Computed values

Task: estimate the r²SCAN+rVV10 result for PtTe (P63/mmc) (no spin).
Answer: cell volume per atom 21.6 Å³/atom
In the lab, PtTe (P63/mmc) shows a volume of 19.93 Å³/atom (diffraction).

Task: estimate the r²SCAN result for the (001) surface of MoMn2C2 (Cmcm).
Answer: surface energy γ 1.92 J m⁻²

Q: What does r²SCAN give for orthorhombic Ca5GeP2 (Pbcm, #57)?
A: The theoretical energy gap is 1.06 eV.

Task: estimate the r²SCAN result for cubic TiFe2Zn (Fm-3m, #225).
Answer: cell volume per atom 13.4 Å³/atom

Task: estimate the r²SCAN+rVV10 result for BaZrSeS2 (Pnma).
Answer: magnetization M 0.00 μ_B/atom

Q: What does r²SCAN+U give for triclinic copper metastannate (CuSnO3) (P-1, #2)?
A: The shear modulus of elasticity is 61 GPa and the E-modulus is 159 GPa.

Task: estimate the r²SCAN result for trigonal Sr3WCr2MnCu2 (P3m1, #156) (remark: the magnetic order is undecided).
Answer: largest local moment 3.74 Bohr magnetons, spontaneous magnetization 0.08 T, modulus of the electron spin polarization P(E_F) 1 % and ferromagnetic stabilization energy relative to the lowest competing magnetic order -379 meV per magnetic atom

Task: estimate the r²SCAN+rVV10 result for monoclinic HfMoO5 (P21/c, #14).
Answer: cell volume per atom 13.6 Å³/atom

Task: estimate the r²SCAN result for tetragonal silicon(IV) oxide (SiO2) (I4/mcm, #140).
Answer: mass density 2.58 g/cc, E_hull (compound itself excluded from the hull) 445 meV atom⁻¹ and atomization energy per atom 6.03 eV per atom
When SiO2 (amorphous, fused quartz) is measured, the density is 2200 kg/m³ (298 K). When SiO2 (α) is measured, the cohesive energy is 1851 kJ/mol, or 6.395 eV per atom (0 K, from formation enthalpies).

Q: What does r²SCAN+DMFT at 600 K give for rhombohedral dimolybdenum trioxide (Mo2O3) (R-3c, #167) (double counting: following, bands: r2scan, kelvin: 600)?
A: The relative contribution of one type of magnetic ion to the states at the poorer band edge (DMFT) is 0.00 %.

Q: What does r²SCAN+rVV10 give for trigonal W2Te3 (P-31c, #163)?
A: The cell volume per atom is 27.2 Å³/atom.

Task: estimate the r²SCAN+rVV10 result for MoSe (I4/mmm).
Answer: magnetization M 0.00 μ_B/atom

Q: What does r²SCAN+rVV10 give for triclinic Ga3Br5 (P1, #1)?
A: The theoretical minimum direct energy gap is 2.37 eV.

Q: What does r²SCAN give for tetragonal BaNbN2 (P4/nmm, #129)?
A: The mass density is 6.18 g/cc, the E_hull (compound itself excluded from the hull) is 124 meV atom⁻¹ and the DOS at E_F is 0.38 per eV per atom.

Q: What does r²SCAN give for tetragonal Rb7Mg3Os2Ta2O12F9 (P4/nmm, #129)?
A: The enthalpy of formation is -2.70 eV per atom.

Q: What does r²SCAN give for triclinic CaRuO5 (P1, #1)?
A: The enthalpy of formation is -1.48 eV per atom.